First-principles data

With PBE0, we obtain for a Cu dopant on a Mg site (site 2 of 2) in MgTiGeO$_5$ (Amm2) (1/6 substitution) (remark: doubtful) a calculated largest spacing between adjacent energy levels near the Fermi level of 4.405 eV. With DFT-PBE, we obtain for ordered Sc$_{0.25}$In$_{0.25}$Al$_{0.5}$N (I$\bar{4}$) (-1% biaxial strain in the (001) plane) a calculated largest spacing between adjacent energy levels near the Fermi level of 2.581 eV and a calculated energy separation between the highest filled and lowest empty states of 2.581 eV. With DFT (LDA), we obtain for ordered MoSe$_{0.5}$Te$_{1.5}$ (P3m1) a calculated largest spacing between adjacent energy levels near the Fermi level of 0.547 eV and a calculated energy separation between the highest filled and lowest empty states of 0.547 eV. Calculations on a Ge dopant on an Al site (site 2 of 2) in Al$_2$B$_3$N$_5$ (R3m) (1/8 substitution) with DFT (LDA) yield a calculated largest spacing between adjacent energy levels near the Fermi level of 2.615 eV and a calculated energy separation between the highest filled and lowest empty states of 0.000 eV. Calculations on a Br dopant on a Se site (site 1 of 7) in ordered W$_{0.25}$Mo$_{0.75}$S$_{0.25}$Se$_{1.75}$ (P3m1) (1/21 substitution) with vdW-DF-cx yield a calculated largest spacing between adjacent energy levels near the Fermi level of 0.465 eV and a calculated energy separation between the highest filled and lowest empty states of 0.000 eV. Calculations on a neutral N vacancy defect (site 1 of 2) in β-Si$_3$N$_4$ (P6$_3$/m) (42 atoms per supercell) with PBE+D3 yield a calculated largest spacing between adjacent energy levels near the Fermi level of 2.376 eV and a calculated energy separation between the highest filled and lowest empty states of 0.000 eV. In the lab, undoped Si3N4 (amorphous) shows a band gap of 5.0 eV (approximate value). Calculations on wolframite-type ScTaO$_4$ (P2/c) with DFT-PBEsol yield a calculated largest spacing between adjacent energy levels near the Fermi level of 4.137 eV and a calculated energy separation between the highest filled and lowest empty states of 4.137 eV. With HSE06@PBE, we obtain for a neutral O vacancy defect (site 2 of 3) in thortveitite-type In$_2$Si$_2$O$_7$ (33 atoms per supercell) a calculated largest spacing between adjacent energy levels near the Fermi level of 3.468 eV and a calculated energy separation between the highest filled and lowest empty states of 3.468 eV. With DFT-PBEsol, we obtain for a Zn dopant on a Li site in LiMgVO$_4$ (Cmcm) (1/4 substitution) a calculated largest spacing between adjacent energy levels near the Fermi level of 2.994 eV and a calculated energy separation between the highest filled and lowest empty states of 0.151 eV. Experiment gives undoped LiMgVO4 (Cmcm) a band gap of 3.43 eV (powder, UV-Vis diffuse reflectance). Calculations on Zn substituting for Al (site 2 of 2) in InGaAl2O6 (Cm) (1 in 6) with HSE06+D4 yield a calculated largest spacing between adjacent energy levels near the Fermi level of 3.637 eV, a calculated energy separation between the highest filled and lowest empty states of 0.339 eV, a net spin magnetic moment per cell of 1 Bohr magnetons and a maximum site-projected spin moment of 0.257 Bohr magnetons. With r2SCAN+rVV10, we obtain for an Al dopant on a Si site (site 1 of 3) in ordered Sn$_{0.5}$GeSi$_{1.5}$N$_4$ (Pm) (1/6 substitution) a calculated largest spacing between adjacent energy levels near the Fermi level of 2.692 eV and a calculated energy separation between the highest filled and lowest empty states of 0.000 eV. With PBE0, we obtain for a neutral Si-on-Sn antisite defect (site 2 of 2) in Sn$_2$Ge$_5$Si$_5$ (P1) (36 atoms per supercell) a calculated largest spacing between adjacent energy levels near the Fermi level of 1.375 eV and a calculated energy separation between the highest filled and lowest empty states of 1.375 eV. Calculations on CdZnSSe (P3m1) with DFT-HSE06 yield a calculated largest spacing between adjacent energy levels near the Fermi level of 1.710 eV and a calculated energy separation between the highest filled and lowest empty states of 1.710 eV. In experiments on Cd0.5Zn0.5S0.5Se0.5 (wurtzite, P63mc), the band gap is 2.43 eV (film, 300 K, optical transmission). Calculations on a neutral O vacancy defect (next to 3 Mg and 3 Zn) in Mg$_2$ZnO$_3$ (P$\bar{3}$m1) (24 atoms per supercell) with DFT-PBEsol yield a calculated largest spacing between adjacent energy levels near the Fermi level of 1.927 eV and a calculated energy separation between the highest filled and lowest empty states of 1.927 eV. With HSE06@PBE, we obtain for a two-dimensional crystal of BiSb$_3$S$_3$Te$_3$ a calculated largest spacing between adjacent energy levels near the Fermi level of 1.120 eV and a calculated energy separation between the highest filled and lowest empty states of 1.120 eV. Calculations on a Mg dopant on an Al site in diaspore (HAlO$_2$) (Pnma) (25% Mg doping) with DFT-PBE yield a calculated largest spacing between adjacent energy levels near the Fermi level of 6.059 eV and a calculated energy separation between the highest filled and lowest empty states of 0.000 eV.